Calculations on hexagonal Sc1 Sn1 Ti1 (P6$_{3}$/mmc, hexagonal) with PBE yield an atomic volume of 20.4 Å³/atom. With r2SCAN+U, we obtain for K3CrO4 (Fmm2) an atomic volume of 17.2 Å³/atom. With r²SCAN, we obtain for cubic Al1 Au2 Zr3 (Fd$\bar{3}$m, cubic) an atomic volume of 19.7 Å³/atom. Calculations on hexagonal C1 Hf3 Pt3 V2 (P6$_{3}$/mcm, hexagonal) with r²SCAN yield an atomic volume of 15.6 Å³/atom. Calculations on orthorhombic GeH$_{3}$Cl (chlorogermane) (Cmc2$_{1}$, orthorhombic) with r2SCAN+D4 yield an atomic volume of 16.1 Å³/atom. Calculations on orthorhombic Ge1 Os1 Ta1 (Ima2, orthorhombic) with r²SCAN yield an atomic volume of 15.5 Å³/atom. With r²SCAN, we obtain for rhombohedral Be2 N3 Ti2 (R$\bar{3}$m, rhombohedral) an atomic volume of 8.2 Å³/atom. Calculations on ThCN (C2/c) with r²SCAN yield an atomic volume of 17.0 Å³/atom. Calculations on rhombohedral Co2 Ge2 Li3 (R$\bar{3}$m, rhombohedral) with r²SCAN yield an atomic volume of 12.8 Å³/atom. Calculations on orthorhombic B5 C1 Li1 Ti2 (Amm2, orthorhombic) with r²SCAN yield an atomic volume of 8.2 Å³/atom. Calculations on orthorhombic Al1 Ge2 H1 O6 (Pmn2$_{1}$, orthorhombic) with r²SCAN yield an atomic volume of 8.6 Å³/atom. Calculations on LiCo2Se2 (P-3m1) with r²SCAN yield an atomic volume of 17.6 Å³/atom. With r²SCAN, we obtain for tetragonal Mo1 O6 Rh2 (P4$_{2}$/mnm, tetragonal) an atomic volume of 10.7 Å³/atom. Measurements on Mo1 O6 Rh2 (P42/mnm) find a volume of 10.68 Å³/atom (diffraction). With r²SCAN, we obtain for BaTi2Rh4Ge2 (P4/mmm) an atomic volume of 18.0 Å³/atom. With r²SCAN, we obtain for monoclinic Cs$_{2}$HgI$_{4}$ (cesium tetraiodomercurate) (P2$_{1}$/m, monoclinic) an atomic volume of 50.5 Å³/atom. When Cs2HgI4 (P21) is measured, the volume is 50.80 Å³/atom (diffraction). With PBEsol, we obtain for half-Heusler HfPdSn an atomic volume of 20.7 Å³/atom. Experiment gives HfPdSn (F-43m) a volume of 20.83 Å³/atom (diffraction). Calculations on cubic Co$_{3}$S$_{4}$ (tricobalt tetrasulfide) (Fd$\bar{3}$m, cubic) with PBE yield an atomic volume of 14.3 Å³/atom. Measurements on it find a volume of 14.84 Å³/atom (diffraction). With r²SCAN, we obtain for hexagonal C1 Na4 O3 Te2 (P$\bar{6}$m2, hexagonal) an atomic volume of 21.0 Å³/atom. Calculations on SrThO3 (R3c) with r²SCAN yield an atomic volume of 17.4 Å³/atom. With r²SCAN, we obtain for orthorhombic As2 Co3 Ge1 K1 (Fmmm, orthorhombic) an atomic volume of 20.7 Å³/atom. Calculations on monoclinic O9 P2 Sr2 V1 (Cc, monoclinic) with r2SCAN+U yield an atomic volume of 12.1 Å³/atom. With r²SCAN, we obtain for orthorhombic Li4 N2 Zn1 (Immm, orthorhombic) (ISPIN = 1) an atomic volume of 13.0 Å³/atom. With r²SCAN, we obtain for rhombohedral ordered Na$_{2}$Se$_{0.75}$S$_{0.25}$ (R$\bar{3}$m, rhombohedral) an atomic volume of 25.2 Å³/atom. Calculations on trigonal Al3 K1 Pt2 (P$\bar{3}$m1, trigonal) with r²SCAN yield an atomic volume of 21.2 Å³/atom.